| crystal | space group | system | measured | functional | calculated band gap [eV] |
|---|---|---|---|---|---|
| In2NSb | P3m1, no. 156 | on the lattice of In2NAs | - | HSE06 | 0.0 |
| Co3CuAl2 | P4mm | -3% biaxial strain in the (001) plane | - | optB88-vdW | 0.0 |
| Sr2SnO4 | Cmce | at 2.5 GPa | Sr2SnO4 (Cmce) at ambient pressure: optical gap = 4.6 eV (roughly, at an unstated temperature, by optical absorption) | r2SCAN | 3.8 |
| monoclinic HfO2 | P21/c | -2.4% uniaxial strain along [100] | unstrained HfO2 (monoclinic, P21/c): band gap = 5.8 eV | HSE06 | 5.7 |
| Ta3Cr | Pm-3n | on the lattice of Mo3Cr | - | PBEsol+DMFT | 0.0 |
| ZnHg3Se4 | P-43m, no. 215 | - | - | HSE06 | 0.4 |
| Al6PAs2Sb3 | P3m1, no. 156 | +1.5% biaxial strain in the (0001) plane | - | r2SCAN | 0.6 |
| Hg3NCl3 | Pm, no. 6 | - | - | PBEsol | 0.7 |
| NaSrAlH6 | F-43m | - | - | DD-r2SCANH | 4.9 |
| TaCoIrAl | Pmmm, no. 47 | on the lattice of TaRuIrAl | - | HSEsol | 0.0 |
| BaHfSb2 | R-3m | on the lattice of BaHfAs2 | - | HSE06 | 0.0 |
| SrMg3SnN4 | Cm, no. 8 | +1.5% biaxial strain in the (001) plane | - | r2SCAN+rVV10 | 1.4 |
| LuTiAl6 | P-6m2, no. 187 | - | - | optB86b-vdW | 0.0 |
| YCu3Zn2 | Cmmm | - | - | HSE06 | 0.0 |
| LiInSn2O6 | R3, no. 146 | - | - | ωB97X | 8.2 |
| HfN (hafnium nitride) | P6_3/mmc, no. 194 | - | HfN (Fm-3m): band gap = 0 eV (a metal, no gap) | r2SCAN-L | 0.0 |